Within LDA, B1 hafnium(III) nitride is found to have a DOS near E_F (about ±0.2 eV) of 0.296 states/eV per atom and a ⟨v_F⟩ of 11.12 10⁵ m/s.
Within HSE06, baddeleyite (zirconium(IV) oxide) is found to have a calculated maximum gap around the Fermi energy of 5.201 eV and a calculated energy gap between occupied and unoccupied states of 5.201 eV. Experimentally, it has a band gap of 5.5 eV.